Computed values

Cu₄Al₃ in C2/m, monoclinic, (001) biaxial strain, ε = -1% by r²SCAN -> lattice constant a 8.404 Å, lattice constant b 2.711 Å, lattice constant c 7.831 Å, density 6.255 g/cm³, mean distance to the nearest neighbour 2.519 Å, shortest distance from Cu to its first shell of neighbours 2.482 Å [measured: unstrained Cu4Al3 (ζ): density = 5.6 g/cm³]
Pd2NiPtGe4 in Pm, -3% biaxial strain in the (100) plane by GGA-PBEsol -> lattice constant a 5.824 Å, lattice constant b 3.471 Å, lattice constant c 5.897 Å, density 10.55 g/cm³, mean distance to the nearest neighbour 2.432 Å, shortest distance from Ni to its first shell of neighbours 2.399 Å
Mg₇ZnO₈ in P2/m, monoclinic, under 4.5 GPa by GGA-PBE -> lattice constant a 5.167 Å, lattice constant b 2.985 Å, lattice constant c 9.895 Å, density 4.017 g/cm³, mean distance to the nearest neighbour 2.101 Å, shortest distance from Mg to its first shell of neighbours 2.089 Å
PtNi2 in I4/mmm by GGA-PBE -> lattice constant a 2.682 Å, lattice constant c 10.55 Å, density 13.68 g/cm³, mean distance to the nearest neighbour 2.531 Å
PdNi3Si4 in Pm, +0.75% biaxial strain in the (100) plane by GGA-PBE -> lattice constant a 5.281 Å, lattice constant b 3.397 Å, lattice constant c 5.831 Å, density 6.268 g/cm³, mean distance to the nearest neighbour 2.328 Å, shortest distance from Si to its first shell of neighbours 2.262 Å
hexagonal TaB₂ by GGA-PBE -> lattice constant a 3.096 Å, lattice constant c 3.328 Å, density 12.18 g/cm³, mean distance to the nearest neighbour 2.006 Å, shortest distance from Ta to its first shell of neighbours 2.442 Å, longest distance from Ta to its first shell of neighbours 2.442 Å [measured: a = 3.078, c = 3.265 Å (AlB2 type), density = 12.38 g/cm³]
BaCu₂SnSe₄ in Ama2, orthorhombic, (100) biaxial strain, ε = -0.8% by GGA-PBE -> lattice constant a 11.29 Å, lattice constant b 11.34 Å, lattice constant c 6.794 Å, density 5.343 g/cm³, mean distance to the nearest neighbour 2.586 Å, shortest distance from Se to its first shell of neighbours 2.442 Å [measured: BaCu2SnSe4 (Ama2): a = 11.121, b = 11.237, c = 6.753 Å (298 K, diffraction, on the paper's own axes); unstrained BaCu2SnSe4 (orthorhombic, Ama2): density = 5.555 g/cm³ (calculated from X-ray cell)]
Ag₃AuCu₂Sn₂ in Amm2, orthorhombic by GGA-PBEsol -> lattice constant a 4.595 Å, lattice constant b 5.923 Å, lattice constant c 9.942 Å, density 10.86 g/cm³, mean distance to the nearest neighbour 2.769 Å, shortest distance from Cu to its first shell of neighbours 2.643 Å
ScZnAlO₄ in R3m, rhombohedral by GGA-PBEsol -> lattice constant a 3.218 Å, lattice constant c 25.27 Å, density 4.425 g/cm³, mean distance to the nearest neighbour 1.926 Å, shortest distance from Zn to its first shell of neighbours 1.949 Å, longest distance from Zn to its first shell of neighbours 1.978 Å
ZnCdNi₄O₈ in F-43m, cubic by DFT-LDA -> lattice constant a 8.215 Å, density 6.476 g/cm³, mean distance to the nearest neighbour 1.932 Å
CoFeNi₂ in P4mm, tetragonal by GGA-PBE -> lattice constant a 2.488 Å, lattice constant c 7.169 Å, density 8.685 g/cm³, mean distance to the nearest neighbour 2.476 Å, shortest distance from Ni to its first shell of neighbours 2.464 Å, longest distance from Ni to its first shell of neighbours 2.516 Å
HgNiF₄ in P2₁/c, monoclinic by PBE+U -> lattice constant a 6.156 Å, lattice constant b 5.090 Å, lattice constant c 11.14 Å, β of the conventional cell 98.10 °